Formula  Space group  Case  Method  Remark  Result  experiment
LaAlSi  I41md  +1% biaxial strain in the (001) plane  DFT (PBE)  -  strain normal to the (001) plane -0.547 %  -
LiCrSi2O6  C2/c  -  PBE+U  -  largest spin moment on one atom 2.930 μB  LiCrSi2O6 (P21/c): ordered moment 2.06 μB (for Cr, by neutron diffraction)
titania  P3_221  biaxial ε∥ = -0.8%, (0001) plane  Buckingham (force field)  -  lowest optical phonon at the zone centre (negative if imaginary) 53.82 cm⁻¹  -
Ba2 Hf1 Te4  I4/mmm  biaxial ε∥ = +1.6%, (001) plane  PET-OMat-S (machine-learned potential)  -  volume 39.8 Å³/atom  -
Al3 La2 O9 Ti1  Cmmm  under 3 GPa  MACE-MPA-0 (machine-learned potential)  -  volume 10.5 Å³/atom  -
cadmium germanium nitride  P3m1  -  DFT (PBEsol)  -  volume 13.4 Å³/atom  -
Ga2 Mg1 Sc2  P4/mbm  -  DFT (r2SCAN)  -  lattice constant a 7.194 Å; lattice constant c 3.843 Å; density 4.236 g/cm³; mean distance to the nearest neighbour 2.701 Å; shortest distance from Ga to its first shell of neighbours 2.518 Å; longest distance from Ga to its first shell of neighbours 2.904 Å  a = 7.158, c = 3.917 Å (293 K, diffraction)
rocksalt niobium(IV) carbide  -  biaxial ε∥ = +0.8%, (001) plane  DFT (PBEsol)  -  volume 11.1 Å³/atom  unstrained NbC (Fm-3m): volume 11.16 Å³/atom (diffraction)
O4 Ru1 V1  Cmmm  uniaxial strain ε = +2.4% along [001]  CHGNet 0.3.0 (machine-learned potential)  doubtful: it relaxed to a cell whose proportions differ from the given one's by over 8%  energy relative to the unstrained cell 3.422 meV/atom; uniaxial stress, positive in tension 4.106 GPa  -
Pt7NiGe2Si6  Pm  -1.6% uniaxial strain along [100]  DFT (LDA)  -  longest distance from Ni to its first shell of neighbours 2.859 Å; mean transverse strain 0.529 %  -
Zn2In2O5  P63/mmc  -  DFT (PBEsol)  -  electron effective mass 0.14 m_e  -
Bi2SeTe2  -  sheet  DFT (PBEsol)  -  ionization potential 5.41 eV  -